Simulation summary

r2SCAN+U+rVV10 predicts that CsRbFeBr$_{4}$ (P-1) has a quadrupole coupling size (Rb) of 8.64 MHz, a highest NQR line (Rb) of 4.92 MHz, a field gradient Vzz (Fe) of 19.1 ×10²¹ V/m² and a field gradient's asymmetry (Fe) of 0.11.
r2SCAN meta-GGA predicts that Ba5NbN5 (Pbcm) has a mean Bader charge (Ba) of 1.32 e, a mean Bader charge (Nb) of 2.16 e and a mean Bader charge (N) of -1.75 e.
r2SCAN meta-GGA predicts that Ba$_{2}$Pt$_{6}$InGa (R-3m) has a permittivity at 633 nm (ε1) of -2.3 and a permittivity at 633 nm (ε2) of 16.
r2SCAN meta-GGA predicts that Sc$_{5}$HfRh$_{6}$ (Cmmm) has a plasma frequency of 4.65 eV, a rms Fermi velocity of 5.22 ×10⁵ m/s, a resistivity times mean free path of 13.2 ×10⁻¹⁶ Ω m², a lowest plasma frequency of 4.52 eV, a highest plasma frequency of 4.77 eV and a resistivity times mean free path along best axis of 12.6 ×10⁻¹⁶ Ω m².
r2SCAN meta-GGA predicts that Mg$_{5}$PdZn$_{2}$ (I4/mcm) has a quadrupole coupling size (Zn) of 12.2 MHz and a highest NQR line (Zn) of 3.65 MHz.
Experiment gives V5SiB2 (I4/mcm) a volume of 11.38 Å³/atom (diffraction). r2SCAN meta-GGA gives V$_{5}$SiB$_{2}$ T2 phase a volume of 11.1 Å³ per atom.
r2SCAN+U predicts that double perovskite Ca$_{2}$FeTaO$_{6}$ has a mean spins with what they induce (Fe) of 5 μB.
r2SCAN meta-GGA predicts that Ni$_{8}$Ga (I4/mmm) has an interband ε2 (0.5 eV) of 76, an interband ε2 (0.75 eV) of 44, an interband ε2 (1 eV) of 40, an interband ε2 (1.25 eV) of 36, an interband ε2 (1.5 eV) of 26 and an interband ε2 (2 eV) of 20.